How well do first-principles methods describe Fe2V4O13 (P21/c)?

Volume
- calculated, r2SCAN+U: 14.78 Å³/atom
- expt.: 14.63 Å³/atom (153 K, diffraction)
- expt.: 14.66 Å³/atom (diffraction)